Calculated properties

Task: estimate the PBEsol result for the (11-20) surface of NaBiSSe (space group R3m) (4.1 Å film).
Answer: computed smallest direct gap 2.338 eV

Q: What does HSEsol give for a 2D slab of TaReS<sub>4</sub> (space group Pm) (2 monolayers)?
A: The computed smallest direct gap is 1.978 eV.

Q: What does PBEsol+D3(BJ) give for the (110) face of CdHgTe<sub>2</sub> (space group Pmc2<sub>1</sub>) (4.0 Å thick layer)?
A: The computed smallest direct gap is 1.500 eV.

Task: estimate the GLLB-SC result for PbBr2 (space group P63mc).
Answer: computed smallest direct gap 4.521 eV
When PbBr2 (Pnma) is measured, the optical gap is 3.93 eV (8 K, two-photon excitation spectroscopy).